DFT results

Task: estimate the SOGGA result for rhombohedral WNb2Mo4 [No. 160] (remark: doubtful: it includes the strain energy of another functional's geometry).
Answer: formation energy 0.36 eV/atom

Task: estimate the r2SCAN+D4 result for triclinic CH3F2NOS [No. 2] (at a pressure of 0.5 GPa) (remark: doubtful).
Answer: hole mass (harmonic mean over directions) 6.552 m_e

Task: estimate the r2SCAN+D3(BJ) result for In2GaTeSe2 [Cm] (-3% uniaxial strain along [100]).
Answer: calculated band gap 0.93 eV

Q: What does r2SCAN+SOC give for wurtzite zinc polonide?
A: The volume is 32.1 Å³/atom.
Measurements on ZnPo (F-43m) find a volume of 31.39 Å³/atom (diffraction).

Task: estimate the DFT (r2SCAN) result for PdAgCuO4 [Imma] (+1% biaxial strain in the (001) plane).
Answer: volume 11.9 Å³/atom

Q: What does DFT-LDA give for Cu5Ge [R32]?
A: The density of states within about 0.2 eV of the Fermi level is 0.276 states/eV per atom.

Task: estimate the DFT (PBEsol) result for V5MnFe4 [P4/mmm] (-1.5% biaxial strain in the (001) plane).
Answer: volume 11.3 Å³/atom

Task: estimate the DFT (r2SCAN) result for trigonal Cd2Zn2Se3Te [No. 156].
Answer: calculated band gap 0.35 eV

Q: What does DFT (r2SCAN) give for tetragonal Cd5SSe3Te [No. 107]?
A: The density of states within about 0.2 eV of the Fermi level is 0.089 states/eV per atom.

Task: estimate the DFT (PBEsol) result for Ag7In [Fmmm] (on the lattice of Ag7Al).
Answer: density of states within about 0.2 eV of the Fermi level 0.274 states/eV per atom

Task: estimate the HSE06+D3(BJ) result for triclinic Hf4ZrTiS2Se10 [No. 1].
Answer: calculated band gap 0.94 eV

Task: estimate the HSE06+D3(BJ) result for orthorhombic Mo2NbVSe8 [No. 25].
Answer: net magnetic moment 0.14 μB/atom

Task: estimate the DFT (r2SCAN) result for orthorhombic Au2SnBi [No. 59].
Answer: formation energy -0.08 eV/atom

Task: estimate the DFT-LDA result for monoclinic Al2Ge2O7 [No. 15].
Answer: volume 11.1 Å³/atom
Experimentally, it has a volume of 11.39 Å³/atom (diffraction).

Q: What does mBEEF give for tetragonal TiNi4Si5 [No. 123] (remark: doubtful: it includes the strain energy of another functional's geometry)?
A: The formation energy is -0.30 eV/atom.

Task: estimate the AM05 result for cubic Cr3Sn [No. 223].
Answer: formation energy 0.22 eV/atom

Q: What does PBEsol+SOC give for Pt4CoNi5 [P4/mmm]?
A: The net magnetic moment is 0.58 μB/atom.

Q: What does SOGGA give for rhombohedral As2S2Se [No. 166]?
A: The calculated band gap is 0.65 eV.
Experiment gives As2S2Se (amorphous) an optical gap of 1.79 eV (298 K, glass; edge at 15% transmission, 0.178 cm thick (absorption about 8 cm-1), optical transmission).

Task: estimate the DFT (r2SCAN) result for Co5Al2 [R-3m].
Answer: density of states within about 0.2 eV of the Fermi level 0.719 states/eV per atom, spin polarisation near the Fermi level -55.70 % and largest spin moment on one atom 2.019 μB

Task: estimate the DFT (r2SCAN) result for Fe3Pt [Pm-3n] (spins up-up-down).
Answer: net magnetic moment 0.81 μB/atom
Experimentally, Fe3Pt (Cu3Au type, Pm-3m) has a saturation moment per atom of 2.24 μB (0 K, ordered state).

Task: estimate the hybrid DFT (HSE06) result for orthorhombic FePt (iron platinum) [No. 51].
Answer: calculated band gap 0.00 eV
As measured, FePt (P4/mmm) has a band gap of 0 eV (metallic, no gap).

Q: What does r2SCAN+D3(BJ) give for orthorhombic HfTe5 (hafnium pentatelluride) [No. 63]?
A: The lattice constant a is 3.992 Å, the lattice constant b is 14.72 Å, the lattice constant c is 13.66 Å, the density is 6.754 g/cm³, the mean distance to the nearest neighbour is 2.882 Å and the shortest distance from Te to its first shell of neighbours is 2.758 Å.
In experiments on it, a = 3.964, b = 14.443, c = 13.684 Å (10 K, powder diffraction, on the paper's own axes) and the density is 6.806 g/cm³ (298 K, pycnometry).

Q: What does DFT (r2SCAN) give for orthorhombic IrNiPd4 [No. 38] (-0.75% equibiaxial strain in (001)) (remark: doubtful: the run may have ended in a false, metastable or unconverged electronic or spin state)?
A: The net magnetic moment is 0.53 μB/atom.

Task: estimate the DFT (PBEsol) result for bct tin [No. 139].
Answer: volume 26.0 Å³/atom
Experimentally, it has a volume of 29.51 Å³/atom (diffraction).